At the PET-OMat-S (machine-learned potential) level, Ag4SrSe2I2 [P4/mmm] shows a volume of 31 Å^3/atom.
According to DFT (r2SCAN), rhombohedral Li2NbBiSe6 [R-3] (under 6 GPa) has a calculated band gap of 0.0 eV.
At the DFT-PBEsol level, trigonal InGaAlN3 [P3m1] (+2.4% uniaxial deformation along [0001]) shows a cell length a of 3.250 Å, a length of lattice vector c of 16.46 Å, a D_calc of 5.595 g/cm³, a nearest-neighbor distance averaged over all atoms of 1.978 Å, a smallest first-neighbour distance of nitrogen of 1.889 Å and a largest N–ligand distance in the first coordination shell of 2.202 Å.
According to DFT-PBE, YAlO3 [R-3c] (remark: doubtful: it includes the strain energy of another functional's geometry) has an energy per atom referenced to the Pm-3m structure of -103.3 meV atom⁻¹.
According to DFT-PBEsol, tetragonal germanium oxide (-1.5% uniaxial deformation along [001]) has a low-frequency dielectric constant of 14. Experimentally, unstrained GeO2 (P42/mnm) has a static permittivity of 14.5 (single crystal, in the basal plane, infrared reflectance).
At the DFT (r2SCAN) level, monoclinic Hf2TiTaO8 [P2] shows a maximum site-projected spin moment of 0.837 Bohr magnetons.
According to PBE+U, tetragonal Na2AgMnO3 [P4_2/mnm] has a magnetic moment per atom of 0.5 μB per atom.
At the PBE0@PBE level, a two-dimensional (2D) nanosheet of molybdenum(IV) telluride shows an electron affinity of 3.0 eV.
According to DFT-PBEsol, tetragonal KO4Br [I4_1/a] has an electron band mass of 0.84 m0.
At the PW91 level, orthorhombic ZrMoCu6 [Pmm2] shows a calculated band gap of 0.0 eV.
According to SevenNet-0+D3(BJ) (machine-learned potential), gamma-Li3AsO4 [Pnma] (+0.75% biaxial strain in the (001) plane) has an E_strain of 0.481 meV atom⁻¹ and an avg. in-plane stress (+ = tension) of 0.941 GPa.
At the DFT-PBE level, Ni3Os [I4/mmm] (on the lattice of Ni3Fe) shows a magnetic moment per atom of 0.0 μB per atom.
According to PBE+D3(BJ), α-calcium dihydride (ε_biax = -2.4% in the (010) plane) has an E_strain of 4.304 meV atom⁻¹ and an avg. in-plane stress (+ = tension) of -2.528 GPa.
According to RPBE, a two-dimensional (2D) nanosheet of molybdenum(IV) sulfide has a calculated minimum vertical band gap of 1.613 eV.
According to DFT (LDA), Mg [Im-3m] has a near-Fermi-level density of states (DOS, window half-width ≈ 0.2 eV) of 0.406 states/eV per atom, an average Fermi velocity of 11.79 10⁵ m/s, an elastic stiffness c11 of 41.18 GPa, an elastic stiffness c12 of 41.26 GPa and an elastic stiffness c44 of 41.48 GPa.
At the PBE+U level, hexagonal Cs3MnZn2F9 [P6_3/mmc] shows a magnetic moment per atom of 0.3 μB per atom.
According to TPSS, rhombohedral ordered HgS0.5Te0.5 [R-3m] (keeping the Pb2STe lattice) has a near-Fermi-level density of states (DOS, window half-width ≈ 0.2 eV) of 0.653 states/eV per atom and an average Fermi velocity of 4.243 10⁵ m/s.
At the PET-OMat-S (machine-learned potential) level, monoclinic ordered In0.5Sc0.25Al0.25N [Cm] shows a ΔHf of -0.7 eV per atom.
At the DFT-PBEsol level, La2AuAgAl6 [P4mm] (-1% uniaxial strain along [010]) shows a volume of 20 Å^3/atom.
According to mBJ, tetragonal MgSnZn2O4 [P-42m] (+0.8% uniaxial deformation along [001]) has an electron band mass of 0.61 m0.
According to DFT-PBEsol, a two-dimensional (2D) nanosheet of CdNi2Br6 has a calculated band gap of 0.8 eV.
At the SCAN level, rhombohedral ordered PbS0.75Se0.125Te0.125 [R-3m] (-1.5% uniaxial deformation along [0001]) shows an electron band mass of 0.16 m0.
At the HSE06@PBE level, hexagonal KAs4O6I [P6/mmm] (+1.5% biaxial strain parallel to (0001), zero out-of-plane strain) shows a calculated minimum vertical band gap of 3.560 eV.
According to DFT-PBEsol, rhombohedral ordered Sc0.8In0.2N [R-3m] has a calculated minimum vertical band gap of 1.331 eV.
According to rVV10, orthorhombic ordered W0.5Mo0.5O3 [Pmc2_1] (uniaxial [010] strain of +1%, laterally clamped) has a nearest-neighbor distance averaged over all atoms of 1.790 Å, a smallest first-neighbour distance of molybdenum of 1.686 Å and a largest Mo–ligand distance in the first coordination shell of 2.172 Å.
At the PBE+D3(BJ) level, rhombohedral InSbSeTe2 [R3m] (-4.5% biaxial strain parallel to (0001), zero out-of-plane strain) shows a nearest-neighbor distance averaged over all atoms of 2.876 Å, a smallest first-neighbour distance of indium of 2.844 Å and a largest In–ligand distance in the first coordination shell of 2.846 Å.
At the DFT-PBEsol level, tetragonal PbSn4S5 [I4/mmm] (-2% uniaxial deformation along [001]) shows an E_strain of 4.955 meV atom⁻¹ and a σ_uniaxial (tensile > 0) of -3.362 GPa.
According to SevenNet-0 (machine-learned potential), tetragonal Mn2AuZn [P4/mmm] (+2.25% uniaxial deformation along [110]) (remark: not the ground state) has a volume of 16 Å^3/atom.
According to PET-OMat-S (machine-learned potential), PtNi3Cu2Al4 [P3m1] (+0.5% biaxial strain in the (10-10) plane) has a volume of 14 Å^3/atom.
According to HSE06@PBE, trigonal zinc silicon nitride [P3m1] (-0.8% uniaxial deformation along [1-100]) has a calculated band gap of 2.2 eV.
According to PET-OMAD-S (machine-learned potential), monoclinic ordered RuGe0.5Si0.5 [P2_1] has a volume of 13 Å^3/atom.
According to hybrid DFT (HSE06), CuI2 [P42/nmc] has a calculated band gap of 0.0 eV.